First-principles data

r²SCAN gives BaC2Pd (space group No. 129) a formation energy of -0.24 eV/atom.
HSEsol gives Al2S4Zn (space group No. 160) a volume of 19.1 Å³/atom. As measured, Al2S4Zn (Fd-3m) has a volume of 17.88 Å³/atom (diffraction).
r²SCAN+D4 predicts that BrCl7P2 (space group No. 8) has a volume of 30.5 Å³/atom.
r²SCAN gives Li2SnS3 (space group C2/m) a density of 3.46 g/cm³ and a cohesive energy of 3.59 eV/atom. Measurements on Li2SnS3 (monoclinic, C2/c) find a density of 3.507 g/cm³ (X-ray density).